Computed values

Formula & Space group & Method & Volume per atom [Å³ per atom] & experiment \\
\hline
rhombohedral Tl$_2$GeF$_6$ (thallium hexafluorogermanate) & R3 & DFT (r2SCAN) & 19.5 & - \\
tetragonal CaZnF$_4$ & I4/mcm & DFT (r2SCAN) & 12.5 & CaZnF4 (I41/a): volume 13.00 Å³/atom (diffraction) \\